## Sc2ZrCo3 (space group P4/mmm)
DFT-PBEsol results
density: 6.622 g/cm³
mean distance to the nearest neighbour: 2.665 Å
lattice constant a: 3.111 Å
lattice constant c: 9.272 Å
mean distance from the Sc site to its 8 nearest neighbours: 2.704 Å

## NiMnSi₄ (space group P4/mmm)
DFT-PBEsol results
density: 4.916 g/cm³
mean distance to the nearest neighbour: 2.357 Å
lattice constant a: 2.737 Å
lattice constant c: 10.19 Å
mean distance from the Ni site to its 8 nearest neighbours: 2.394 Å

## Mn₂La₃O₇ (space group I4/mmm)
DFT-r2SCAN results
density: 6.685 g/cm³
mean distance to the nearest neighbour: 2.142 Å
lattice constant a: 3.896 Å
lattice constant c: 20.90 Å
mean distance from the Mn site to its 6 nearest neighbours: 2.022 Å

## GaNiPdHf (space group F-43m)
DFT-r2SCAN results
density: 11.46 g/cm³
mean distance to the nearest neighbour: 2.689 Å
lattice constant a: 6.210 Å
mean distance from the Hf site to its 8 nearest neighbours: 2.689 Å

## WCoSr₂O₆ (space group Fm-3m)
DFT-r2SCAN results
density: 6.906 g/cm³
mean distance to the nearest neighbour: 2.109 Å
lattice constant a: 7.907 Å
mean distance from the Sr site to its 12 nearest neighbours: 2.796 Å

## NdOI (space group P4/nmm)
rVV10 results
density: 6.247 g/cm³
mean distance to the nearest neighbour: 2.720 Å
lattice constant a: 4.103 Å
lattice constant c: 9.070 Å
mean distance from the I site to its 17 nearest neighbours: 3.868 Å
measured: a = 4.051, c = 9.172 Å

## SnCuPtSc (space group F-43m)
DFT-r2SCAN results
density: 10.30 g/cm³
mean distance to the nearest neighbour: 2.807 Å
lattice constant a: 6.483 Å
mean distance from the Pt site to its 8 nearest neighbours: 2.807 Å

## ZrTiMn2Cu8Ga4 (space group I4/mmm)
DFT-r2SCAN results
density: 7.909 g/cm³
mean distance to the nearest neighbour: 2.570 Å
lattice constant a: 5.989 Å
lattice constant c: 12.13 Å
mean distance from the Zr site to its 14 nearest neighbours: 2.826 Å

## AgPt₃ (space group Pmm2)
DFT-r2SCAN results
density: 18.31 g/cm³
mean distance to the nearest neighbour: 2.748 Å
lattice constant a: 2.748 Å
lattice constant b: 4.709 Å
lattice constant c: 4.858 Å
mean distance from the Pt site to its 12 nearest neighbours: 2.811 Å

## CaLaFe4Ge4 (space group P4/mmm)
DFT-PBEsol results
density: 7.036 g/cm³
mean distance to the nearest neighbour: 2.485 Å
lattice constant a: 4.016 Å
lattice constant c: 10.14 Å
mean distance from the Fe site to its 4 nearest neighbours: 2.318 Å

## SrCu3InS4 (space group Ama2)
DFT-r2SCAN results
density: 4.757 g/cm³
mean distance to the nearest neighbour: 2.396 Å
lattice constant a: 10.43 Å
lattice constant b: 10.54 Å
lattice constant c: 6.621 Å
mean distance from the Sr site to its 16 nearest neighbours: 3.413 Å

## Fe₃Ta₂Hf (space group P4/mmm)
DFT-PBEsol results
density: 13.82 g/cm³
mean distance to the nearest neighbour: 2.619 Å
lattice constant a: 3.044 Å
lattice constant c: 9.180 Å
mean distance from the Hf site to its 8 nearest neighbours: 2.697 Å